Calculated properties

PBEsol gives TiTa5C6 [P-3m1] a D(E) averaged from about 0.4 eV below to about 0.4 eV above EF of 0.307 states/eV per atom. PET-OMat-S (machine-learned potential) predicts that Y2MgP2Br2 [R3m] (remark: without LO-TO splitting) has a top zone-centre optical mode of 373 1/cm. PBE gives Sr2PdZnSi6 [Cm] (at 10 GPa) a distance from silicon to the furthest atom in its first coordination sphere of 2.467 Å and a ΔV/V0 of -9.820 %. SevenNet-l3i5 (machine-learned potential) gives Na3Ta2NbO9 [P-3m1] (remark: without LO-TO splitting) a top zone-centre optical mode of 904 1/cm. r2SCAN gives WS3 [Pm-3m] (+2.4% biaxial strain in the (111) plane) an average volume per atom of 25.9 Å³/atom. PET-OMat-S (machine-learned potential) gives InGa4Sb5 [R3m] (-0.5% uniaxial strain along [0001]) an average volume per atom of 31.2 Å³/atom. PBE predicts that NaCu3O2 [R-3m] (remark: doubtful) has a lowest zone-centre optic mode frequency (negative when imaginary) of 85.64 1/cm. vdW-DF gives TaNbAsP [Imm2] (-0.75% biaxial strain in the (001) plane) (remark: doubtful: the average over energy may be far from the value at the Fermi level itself, and can even change the other way) a D(E) averaged from about 0.2 eV below to about 0.2 eV above EF of 0.162 states/eV per atom. vdW-DF-cx predicts that BaSrTi2O6 [Pm] (+1.6% biaxial strain in the (100) plane) has a me* of 0.59 m₀. r2SCAN predicts that Au [Fm-3m] has a D(E) averaged from about 0.2 eV below to about 0.2 eV above EF of 0.269 states/eV per atom, an average Fermi velocity of 14.26 10⁵ m/s, a Voigt–Reuss–Hill shear modulus of 19.35 GPa, a Hill Young's modulus EH of 55.73 GPa, an elastic tensor component C11 of 170.1 GPa and an elastic tensor component C12 of 146.9 GPa. Measurements on it find a shear modulus of 28.5 GPa (polycrystal, hard drawn), a Young's modulus of 79 GPa (fcc, 293 K, annealed), a C11 of 186 GPa (fcc, single crystal, 298 K) and a C12 of 162.98 GPa (single crystal, 296.5 K). PBE+D3 gives InSb3S6 [R3m] a calculated Eg^dir of 0.431 eV. PET-MAD-S 1.6 (machine-learned potential) gives Hf3Nb2O10 [I4/mmm] (+1.2% biaxial strain in the (001) plane) a strain energy Es of 5.959 meV atom⁻¹ and a mean in-plane stress σ∥ (positive = tensile) of 7.405 GPa. GW (G0W0@PBEsol) gives AlBNP [P3m1] a calculated Eg of 2.08 eV. PBE predicts that In2PSb [P-4m2] has a lowest zone-centre optic mode frequency (negative when imaginary) of 48.91 1/cm. PBE+U predicts that Cs4SrMn3F12 [R-3m] has an average volume per atom of 19.9 Å³/atom. revPBE+D3(BJ) gives AuCuSn2 [P-3m1] (+3% biaxial strain in the (10-10) plane) a D(E) averaged from about 0.2 eV below to about 0.2 eV above EF of 0.336 states/eV per atom, an average Fermi velocity of 10.91 10⁵ m/s, a strain energy Es of 12.41 meV atom⁻¹ and a mean in-plane stress σ∥ (positive = tensile) of 3.239 GPa. PET-OMat-S (machine-learned potential) gives NaInS2 [R-3m] an average volume per atom of 21.6 Å³/atom. In experiments on it, the volume is 20.76 Å³/atom (diffraction). MACE-MPA-0 (machine-learned potential) predicts that Ni2CuAl3 [P4mm] (+0.8% uniaxial strain along [001]) has an average volume per atom of 12.6 Å³/atom. PBEsol predicts that HfZr3N4 [Cmmm] (-0.8% biaxial strain in the (010) plane) has an average volume per atom of 11.5 Å³/atom. Stillinger-Weber (force field) predicts that CdZnSe2 [P3m1] has a bulk modulus K of 60 GPa. MACE-MPA-0 (machine-learned potential) predicts that YVO2Se2 [P-4m2] (at 1.5 GPa) (remark: doubtful: it relaxed to a cell whose proportions differ from the given one's by over 8%) has an average volume per atom of 21.4 Å³/atom. revPBE gives a two-dimensional crystal of WMoTe4 (+2% biaxial strain in its plane) a harmonic mean of the directional hole effective masses of 0.504 m₀. vdW-DF-cx gives Ba2SrTi3O9 [Pmm2] (remark: doubtful: it includes the strain energy of another functional's geometry) an enthalpy of formation of -3.32 eV atom⁻¹. LDA predicts that a two-dimensional crystal of MoSeTe (+1.2% biaxial strain in its plane) has a calculated Eg^dir of 1.283 eV. rVV10 predicts that MoTi2Se6 [C2/m] has an average volume per atom of 21.8 Å³/atom. r²SCAN+D4 gives In3GaS4 [P3m1] a calculated Eg of 1.26 eV. PBE+D3(BJ) gives Au2WS4 [P-42m] (+1.5% uniaxial strain along [110]) a lowest zone-centre optic mode frequency (negative when imaginary) of 35.91 1/cm. PBE gives a sheet of TlBr (+1.6% biaxial strain in its plane) a mean nearest-neighbour distance of 3.116 Å, a thickness between the outermost atoms of 3.264 Å, a min. Br–1NN distance of 3.116 Å and a distance from bromine to the furthest atom in its first coordination sphere of 3.411 Å. PBE predicts that La7Ni3 [P63mc] (-1% biaxial strain in the (10-10) plane) has a unit cell dimension c of 6.427 Å, a density of 6.697 g cm⁻³, a mean nearest-neighbour distance of 2.868 Å, a min. La–1NN distance of 2.825 Å, a distance from lanthanum to the furthest atom in its first coordination sphere of 3.082 Å and an out-of-plane strain normal to (10-10) of 1.034 %. Experiment gives unstrained La7Ni3 (P63mc) a = 10.14, c = 6.475 Å (diffraction). PBEsol predicts that AgIn2Sn2 [Fmm2] has a D(E) averaged from about 0.2 eV below to about 0.2 eV above EF of 0.465 states/eV per atom. PBE0@PBE predicts that GeSi3O8 [P3] (+2.4% biaxial strain in the (0001) plane) has a calculated Eg of 7.34 eV. PBE gives GeTiO4 [F-43m] an average volume per atom of 23.1 Å³/atom.